DFT results

A 2D slab of SbScSnTe₄ was studied in BLYP, where its hole conductivity effective mass (directional harmonic mean) equals 0.346 m₀. Within PBE+D3(BJ), MoReS₂Te₂ in P3m1 is found to have a density of states within about 0.4 eV of the Fermi energy of 0.453 states/eV per atom. Al₂As₅Ga₄Sb in Pm was studied in DFT-PBEsol, where its cell volume per atom equals 23.7 A^3/atom. Cl₄MoN₂Si in Amm2 was studied in rev-vdW-DF2, where its volumetric mass density equals 2.423 g cm⁻³, its average nearest-neighbor distance equals 1.934 Å, its length of lattice vector a equals 5.670 Å, its unit-cell edge length b equals 10.76 Å, its unit-cell parameter c equals 6.603 Å and its average first-shell bond length around the Cl site equals 2.143 Å. Within DFT (LDA), awaruite (FeNi₃) is found to have a magnetic moment per atom of 1.15 μB per atom. Measurements on it find a saturation moment per atom of 1.183 μB (magnetic induction). Within MACE-MPA-0 (machine-learned potential), intermetallic CoAg in P3̄m1 (remark: without LO-TO splitting) is found to have a highest phonon wavenumber at q = 0 (without LO–TO splitting) of 228 1/cm. Within SevenNet-0 (machine-learned potential), the barium lead hafnium oxide BaPbHf₂O₆ in I4̄2m is found to have a cell volume per atom of 14.5 A^3/atom. A sheet of SnO (on the lattice of PbO) was studied in DFT-PBE, where its ionization energy equals 5.29 eV. Within DFT-PBEsol, LiLaZn4Ge4 in P4mm (+3% uniaxial strain along [110]) is found to have a cell volume per atom of 19.0 A^3/atom. Within DFT-PBE, rock-salt MgSe in Fm-3m is found to have a cell volume per atom of 20.8 A^3/atom. Within DFT-PBEsol, ordered Hg₀.₅Zn₀.₅S in P6₃mc (P3m1 site ordering, fraction of unlike pairs = 50%) is found to have a cell volume per atom of 22.2 A^3/atom. In8P3As2Sb3 in P3m1 was studied in PET-MAD-S 1.6 (machine-learned potential), where its G_VRH equals 24.49 GPa, its VRH Young's modulus equals 63.70 GPa, its elastic constant C11 equals 86.31 GPa, its elastic constant C12 equals 38.10 GPa, its elastic constant C13 equals 31.31 GPa and its elastic constant C33 equals 106.1 GPa. Within DFT (LDA), a 2D slab of ordered InSe₀.₇₅S₀.₂₅ is found to have a me* of 0.18 m₀. Within revPBE+D3(BJ), intermetallic AuIn in P4/mmm (uniaxial strain ε = +2% along [001]) (remark: without LO-TO splitting) is found to have a highest phonon wavenumber at q = 0 (without LO–TO splitting) of 108 1/cm. Within DFT-PBEsol, C14 ZrMn2 in P63/mmc is found to have a volumetric mass density of 8.070 g cm⁻³, an average nearest-neighbor distance of 2.556 Å, a length of lattice vector a of 4.858 Å, a unit-cell parameter c of 8.098 Å and a mean Zr-site bond distance (CN = 16) of 2.898 Å. Measurements on it find a = 5.03, c = 8.22 Å (MgZn2 type (C14)). CsCu2Cl3 in Cmcm (+1.5% biaxial strain in the (001) plane) was studied in DFT-r2SCAN, where its calculated VBM–CBM gap equals 2.31 eV. Measurements on CsCu2Cl3 (Cmcm) find an optical gap of 4.33 eV (film, 90 K, optical absorption).